## Cu3Ni in P-6m2, #187
PBEsol results
ρλ perpendicular to the c-axis: 6.136 10⁻¹⁶ Ω m²
c-axis resistivity–mean free path product: 11.25 10⁻¹⁶ Ω m²

## CsICl2 (cesium dichloroiodate) in R-3m, #166
r²SCAN results
atomic volume: 36.1 Å³/atom
experimental value: volume 35.27 Å³/atom (diffraction)

## NaAlSi in P4/nmm
PBEsol results
unit-cell parameter a: 4.106 Å
c lattice constant: 7.301 Å
mass per unit volume: 2.106 g/cm³
average nearest-neighbor distance ⟨d_NN⟩: 2.745 Å
shortest bond length from Na to its first coordination sphere: 3.113 Å
longest Na bond length in the first coordination shell: 3.524 Å
experimental value: a = 4.119, c = 7.362 Å (polycrystal)

## Br3FRb4 in Pm-3m, #221
PET-OMAD-S (machine-learned potential) results
bulk modulus K: 15 GPa

## Cu2InScO4 in R-3m
PBEsol results
mass per unit volume: 5.545 g/cm³
average nearest-neighbor distance ⟨d_NN⟩: 1.900 Å
unit-cell parameter a: 3.256 Å
c lattice constant: 34.33 Å
average nearest-neighbor distance at the 6-coordinate Sc site: 2.125 Å

## AlRu in P6_3/mmc, #194
LDA (VWN) results
density of states within about 0.2 eV of the Fermi energy: 0.557 states/eV per atom
avg. Fermi velocity v_F: 5.714 10⁵ m/s

## GaScIn2N4 in I-4m2
r²SCAN results
atomic volume: 11.7 Å³/atom

## GeC in R-3m, +1.2% uniaxial strain along [0001]
RPBE results
atomic volume: 13.0 Å³/atom

## KTaO3 (potassium metatantalate) in Pm-3m, #221, -2% (001) biaxial strain
LAK results
atomic volume: 12.5 Å³/atom
experimental value: unstrained KTaO3 (Pm-3m): volume 12.69 Å³/atom (298 K, diffraction)

## CdSe (cadmium(II) selenide) in P6_3/mmc, #194
rSCAN results
energy difference ΔE with respect to the zincblende phase: 143.9 meV/atom

## WMoGeSi in P3m1
PET-MAD-S 1.6 (machine-learned potential) results
atomic volume: 15.4 Å³/atom

## defect chalcopyrite cadmium indium telluride in I-4, #82
PET-OMAD-S (machine-learned potential) results
atomic volume: 34.4 Å³/atom
experimental value: volume 34.10 Å³/atom (diffraction)

## ZnO in F-43m, +1.5% biaxial strain in the (001) plane
optB88-vdW results
strain energy: 1.171 meV/atom
average in-plane stress (tensile positive): 1.210 GPa

## LiMg in Cmme, #67, 2/2 SL
PBEsol results
mass per unit volume: 1.277 g/cm³
average nearest-neighbor distance ⟨d_NN⟩: 2.915 Å
unit-cell parameter a: 4.753 Å
cell parameter along the b axis: 4.774 Å
c lattice constant: 7.161 Å
mean Mg–neighbor distance (12 nearest neighbors): 3.152 Å

## MgSe2Zn in P3m1, #156
LDA results
elastic constant C13: 40.16 GPa
elastic constant C33: 105.4 GPa
elastic constant C44: 16.13 GPa
Poisson's ratio ν_H in the Hill approximation: 0.347
longitudinal sound speed in the polycrystalline material: 4.448 km/s
transverse sound velocity v_t of the polycrystalline aggregate: 2.155 km/s

## CHfN3Ti3 in P4mm, #99
GFN1-xTB (tight binding) results
elastic constant C44: 107.0 GPa
Poisson's ratio ν_H in the Hill approximation: 0.273
longitudinal sound speed in the polycrystalline material: 6.930 km/s
transverse sound velocity v_t of the polycrystalline aggregate: 3.873 km/s
θ_D from elastic constants: 601.8 K

## SeTeZn2 in P-4m2, #115, +3% uniaxial strain parallel to [001]
PBEsol results
average Poisson strain: -1.060 %

## AlB2-type hafnium diboride, pressure: 10 GPa
PBEsol results
relative volume change: -3.481 %

## NTaV in P4/nmm, #129
PBEsol results
elastic constant C33: 495.6 GPa
elastic constant C44: 130.9 GPa
direction-averaged Drude plasma frequency: 5.045 eV
intraband plasma energy for polarisation parallel to the basal plane: 5.764 eV
ħω_p,c: 3.146 eV
product of resistivity and electron mean free path, averaged over directions: 11.21 10⁻¹⁶ Ω m²

## Ga3P2Sb in I-4m2
WC results
atomic volume: 22.7 Å³/atom

## anti-NiAs-type niobium(III) nitride, +2.4% (0001) biaxial strain
r²SCAN results
atomic volume: 11.0 Å³/atom
experimental value: unstrained NbN (P63/mmc): volume 10.55 Å³/atom (diffraction)

## B2NP in P-4m2, #115, -1% uniaxial strain parallel to [001]
r²SCAN results
atomic volume: 8.7 Å³/atom

## Al2TaZr in P4/mmm, #123
PET-OMAD-S (machine-learned potential) results
atomic volume: 17.4 Å³/atom

## SSe3Zn4 in P-43m, #215
AM05 results
atomic volume: 22.2 Å³/atom

## Be2HgS3 in P3m1, #156
PBEsol results
remark: without LO-TO splitting
highest optical phonon frequency at Γ: 628 1/cm

## ZnSiN2 (zinc silicon nitride) in P3m1, #156, +1% (10-10) biaxial strain
PBE+D3(BJ) results
atomic volume: 10.7 Å³/atom

## Al2PSb in P-4m2, #115, +1% uniaxial strain parallel to [100]
r²SCAN results
calculated direct gap E_g,dir: 0.911 eV

## AgCuSn2 in P-3m1, #164
r²SCAN results
atomic volume: 20.9 Å³/atom

## 2H-LiNbS2 in P63/mmc
PBEsol results
unit-cell parameter a: 3.330 Å
c lattice constant: 12.85 Å
mass per unit volume: 4.412 g/cm³
average nearest-neighbor distance ⟨d_NN⟩: 2.491 Å
shortest bond length from Nb to its first coordination sphere: 2.477 Å
longest Nb bond length in the first coordination shell: 2.477 Å
experimental value: a = 3.331, c = 12.9 Å

## Al2InN4Sc in R3m, #160
PBEsol results
unit-cell parameter a: 3.057 Å
c lattice constant: 29.98 Å
mass per unit volume: 5.538 g/cm³
average nearest-neighbor distance ⟨d_NN⟩: 2.134 Å

## NbSi2Ta in P-6m2, #187
PET-MAD-S 1.6 (machine-learned potential) results
formation energy from the elements: 0.11 eV/atom

## fcc gold
MS2 results
density of states within about 0.2 eV of the Fermi energy: 0.279 states/eV per atom
avg. Fermi velocity v_F: 13.52 10⁵ m/s